* CuBS2 in P21: r2SCAN C$_{11}$ 99.8 GPa, C$_{12}$ 54.9 GPa, C$_{13}$ 43.2 GPa, C$_{22}$ 87.6 GPa, C$_{23}$ 32.6 GPa, C$_{33}$ 161 GPa
* triclinic NbBi$_{3}$O$_{7}$ in P$\bar{1}$, no. 2: HSE06 theoretical E$_{g}$^dir 3.78 eV, theoretical SOC-corrected band gap 3.23 eV, theoretical minimum direct band gap with spin-orbit coupling 3.33 eV
* monoclinic Co$_{2}$FeTi$_{8}$ in C2/m, no. 12: r2SCAN distance between the nearest titanium and cobalt atoms 2.23 Å, distance between the nearest titanium and iron atoms 2.39 Å
* monoclinic C$_{4}$H$_{14}$Cl$_{4}$HgN$_{2}$ in P2$_{1}$/c, no. 14: r2SCAN+rVV10 C$_{46}$ -2.8 GPa
* tetragonal Al$_{3}$Zn$_{4}$La$_{2}$Ge in P$\bar{4}$m2, no. 115: r2SCAN atomic volume 19.9 Å³ per atom
* orthorhombic GaInCa$_{2}$S$_{5}$ in Cmc2$_{1}$, no. 36: r2SCAN m*$_{h}$,∥c 0.90 m_0, hole effective mass along a 3.3 m_0, hole effective mass along b 7.0 m_0
* tetragonal FeMn$_{2}$CoN$_{4}$ in I$\bar{4}$, no. 82: HSE06 theoretical E$_{g}$ (one spin channel) 2.08 eV
* tetragonal Pt$_{9}$Ni$_{2}$Cr in P4/mmm, no. 123: r2SCAN D(E$_{F}$) 1.27 per eV per atom
* triclinic Co$_{4}$TmBaO$_{7}$ in P1, no. 1: r2SCAN+U b-axis electron effective mass 7.6 m_0, m$_{e}$* (⊥ bc) 11 m_0
* La2PdCuGe2 in P-6m2: r2SCAN average Bader volume of La 22.6 Å3, average Bader volume of Pd 22.9 Å3, average Bader volume of Cu 18.5 Å3, average Bader volume of Ge 24.8 Å3
* trigonal CoBiTlF$_{6}$ in P3, no. 143: r2SCAN+U effective mass of electrons 15.00 m_0
* orthorhombic SbP$_{2}$O$_{7}$ in Pna2$_{1}$, no. 33: HSE06 theoretical E$_{g}$ 3.98 eV
* Y8Sb3Te4S in R-3m: r2SCAN+rVV10 zz component of the Sb electric-field-gradient tensor in its principal axis system -1.94 ×10²¹ V/m², asymmetry parameter of the electric field gradient at Sb 0.46, Sb quadrupolar coupling constant C$_{Q}$ (absolute value) 25.5 MHz, Sb NQR frequency ν$_{NQR}$ (highest line) 7.36 MHz, zz component of the S electric-field-gradient tensor in its principal axis system 0.71 ×10²¹ V/m², asymmetry parameter of the electric field gradient at S 0.00
* monoclinic V$_{2}$In$_{2}$O$_{7}$ in Cm, no. 8: r2SCAN+U K/μ 2.85, longitudinal wave speed c$_{L}$ 6.24 km/s, shear sound velocity 3.05 km/s, average sound velocity 3.43 km/s, T$_{Debye}$ 430 K, κ$_{L}$,min 1.2 W/m-K
* Tl3Nd2HoS6 in C2/m: r2SCAN+rVV10 effective mass of electrons 1.00 m_0
* monoclinic Ru$_{2}$La$_{4}$Ca in P2$_{1}$/m, no. 11: r2SCAN n(La 5d) per atom summed over filled states 2.2, centroid of the occupied La 5d PDOS (E$_{F}$ = 0) -1.83 eV, n(La 4f) per atom summed over filled states 0.2, centroid of the occupied La 4f PDOS (E$_{F}$ = 0) -1.94 eV, n(Ru 4d) per atom summed over filled states 7.4, centroid of the occupied Ru 4d PDOS (E$_{F}$ = 0) -2.31 eV
* Fe2PdAl2B2 in Cmmm: r2SCAN C$_{44}$ 121 GPa, C$_{55}$ 132 GPa, C$_{66}$ 120 GPa
* Zn8Ga6Al in R-3: r2SCAN NN Zn–Zn separation 2.52 Å, distance between the nearest zinc and gallium atoms 2.54 Å, distance between the nearest zinc and aluminum atoms 2.58 Å
* orthorhombic ZnAuCa in Pnma, no. 62: r2SCAN shear elastic modulus 17.6 GPa, modulus of elasticity 48.6 GPa, Poisson coefficient 0.38, mass per unit volume 7.93 g/cm³, bulk modulus 66.1 GPa, universal anisotropy index A^U 1.1
* orthorhombic Ac$_{2}$CN$_{3}$Cl in Cmmm, no. 65: r2SCAN average Bader volume of Ac 24.0 Å3, average Bader volume of C 7.2 Å3, average Bader volume of N 17.9 Å3, average Bader volume of Cl 31.5 Å3
* cubic AlN in F$\bar{4}$3m, no. 216: HSE06 theoretical E$_{g}$^dir 5.55 eV, theoretical SOC-corrected band gap 4.54 eV; vs experiment: band gap 5.34 eV (zincblende); AlN (F-43m): smallest direct gap 5.93 eV (film, spectroscopic ellipsometry)
* Y7AlS5 in Cmcm: r2SCAN average Bader volume of Y 17.2 Å3, average Bader volume of Al 40.4 Å3, average Bader volume of S 27.0 Å3
* Na2Ga2O2SeS in Pm: r2SCAN effective mass of electrons 0.29 m_0
* Ti4AuAlN2 in P-6m2: r2SCAN atomic volume 13.2 Å³ per atom
* tetragonal Cu$_{3}$MoZr$_{4}$ in P4/mmm, no. 123: r2SCAN product of resistivity and electron mean free path along the least favourable axis 30.4 ×10⁻¹⁶ Ω m²
* Rb3SbS4 in Pnma: r2SCAN+rVV10 average Bader charge of Rb 0.83 e, average Bader charge of Sb 1.63 e, average Bader charge of S -1.03 e
* monoclinic As$_{2}$S$_{5}$ in C2/c, no. 15: r2SCAN+rVV10 average Bader volume of As 19.2 Å3, average Bader volume of S 27.0 Å3
* Rb3LiSi4 in No. 62: r2SCAN atomic volume 31.1 Å³ per atom
* O6RuScTi in P-31c: r2SCAN magnetization M 0.00 Bohr magnetons per atom
* monoclinic FeP$_{2}$O$_{7}$ in P2$_{1}$/m, no. 11: HSE06 maximum absolute site-projected moment within Fe spheres 4.11 Bohr magnetons, maximum absolute site-projected moment within O spheres 0.24 Bohr magnetons
* monoclinic ErHo$_{5}$N$_{6}$ in C2/m, no. 12: r2SCAN distance between the nearest erbium and nitrogen atoms 2.42 Å, distance between the nearest holmium and nitrogen atoms 2.42 Å
* monoclinic Cu$_{2}$Na$_{2}$TeO$_{6}$ in C2/m, no. 12: r2SCAN unsigned on-site spin magnetic moment (Cu, w/ SOC) 0.65 Bohr magnetons